Q: What does r²SCAN give for MgCaSi in P63/mmc?
A: The density is 2.23 g/cm³, the cohesive energy is 3.23 eV/atom and the states at Fermi level is 0.11 per eV per atom.

Task: estimate the r2SCAN+rVV10 result for Rb2SiF6 in Fm-3m.
Answer: bulk modulus 25 GPa

Task: estimate the GGA-PBE result for MgSrSiS4 in Ama2.
Answer: formation energy -1.37 eV per atom

Q: What does HSE give for ReCrK2O6 in Fm-3m?
A: The magnetic moment is 0.00 μB per atom.

Q: What does r²SCAN give for Lu2Ir3Ge in P63/mmc?
A: The formation energy is -0.93 eV per atom.

Task: estimate the r²SCAN result for Li5Ga2Al3O10 in R3m.
Answer: energy above competing phases 43 meV/atom

Q: What does r2SCAN+U+rVV10 give for LiCrPO4 in Fdd2?
A: The calculated least direct gap is 2.96 eV.

Q: What does HSE give for beta-MgCl2 in P-3m1?
A: The calculated least direct gap is 6.95 eV.
In the lab, MgCl2 (R-3m) shows a band gap of 7.5 eV (estimated from Cl K X-ray emission and absorption spectra).